[PET-OMat-S+D3(BJ) (machine-learned potential)] Sb₂Te₃ [R3̄m]: volume = 31.9 Å³/atom; vs observed: volume = 31.24 Å³/atom (diffraction)
[r²SCAN] ilmenite CdTiO₃: volume = 11.9 Å³/atom; vs observed: volume = 11.85 Å³/atom (diffraction)
[PBE] L10 PdPt [P4/mmm]: volume = 15.4 Å³/atom
[PBE] Na2LiF3 [P-3m1]: volume = 11.5 Å³/atom
[PET-MAD-S 1.6+D3(BJ) (machine-learned potential)] TiCl4 [P2/c]: volume = 24.8 Å³/atom; vs observed: TiCl4 (P21/c): volume = 29.62 Å³/atom (150 K, diffraction)
[PBEsol] ScAlO₃ [R3c]: volume = 9.7 Å³/atom; vs observed: ScAlO3 (Pnma): volume = 9.30 Å³/atom (diffraction)
[r2SCAN+rVV10] CaMg₃Cl₈ [C2/m]: volume = 23.5 Å³/atom
[PBEsol] CaF₂ [Pnma]: volume = 12.2 Å³/atom; vs observed: CaF2 (Fm-3m): volume = 13.58 Å³/atom (diffraction)
[r²SCAN] InAl₂Sb₃ [Imm2]: volume = 31.3 Å³/atom
[PBE] Al5As3Sb2 [C2]: volume = 26.0 Å³/atom
[MEAM (force field)] L12 TiCo₃: volume = 11.7 Å³/atom; vs observed: volume = 11.38 Å³/atom (diffraction)
[r²SCAN] Mg₃Si₂GeP₆ [P31m]: volume = 21.6 Å³/atom
[PET-OMat-S (machine-learned potential)] Mo₈MnCoPt₂Ni₄ [I4/mmm]: volume = 13.7 Å³/atom
[PBE] AuCuSn₂ [P3̄m1]: volume = 21.5 Å³/atom
[optB88-vdW] HfScW₂VMo [Cm]: volume = 17.8 Å³/atom
[r²SCAN] GeSiO₄ [I4₁md]: volume = 8.5 Å³/atom
[PET-OMAD-S (machine-learned potential)] La3Te2S [I4/mmm]: volume = 30.0 Å³/atom
[PET-OMat-S (machine-learned potential)] tetragonal SrZrO3 [I4/mcm]: volume = 14.2 Å³/atom; vs observed: SrZrO3 (Pnma): volume = 13.79 Å³/atom (diffraction)
[PET-OMat-S (machine-learned potential)] Al₄Sb₂AsP [P4̄2m]: volume = 26.0 Å³/atom
[PET-OMAD-S (machine-learned potential)] MgV₂O₆ [C2/m]: volume = 13.1 Å³/atom; vs observed: volume = 11.28 Å³/atom (diffraction)
[PBE+D3(BJ)] Mg₂H₂O₃ [P3̄m1]: volume = 8.4 Å³/atom
[PET-OMat-S (machine-learned potential)] Ga₂Al₃P₄As [R3m]: volume = 21.4 Å³/atom
[SevenNet-0 (machine-learned potential)] Li₄NH [I4₁/a]: volume = 9.8 Å³/atom; vs observed: volume = 9.79 Å³/atom (293 K, diffraction)
[PET-OMat-S (machine-learned potential)] FeNiSi [Cmcm] (remark: not the ground state): volume = 11.0 Å³/atom
[r²SCAN] GaAl₄AsSb₄ [P1]: volume = 28.0 Å³/atom
[SevenNet-0+D3(BJ) (machine-learned potential)] Sb₂SeSI₂ [Pmc2₁]: volume = 30.1 Å³/atom
[PBE] PdNiSi [P-62m]: volume = 12.8 Å³/atom
[GFN1-xTB (tight binding)] SnGe [Iba2]: volume = 25.1 Å³/atom
[r²SCAN] Al₆PSb₄As [Pm]: volume = 26.7 Å³/atom
[PBE] In3AlGaP5 [Cm]: volume = 24.0 Å³/atom
[PBEsol] Cs₄HfZrI₈Br₄ [C2/m]: volume = 40.4 Å³/atom
[PBEsol] wurtzite InAs [P63mc]: volume = 28.2 Å³/atom; vs observed: InAs (F-43m): volume = 27.79 Å³/atom (diffraction)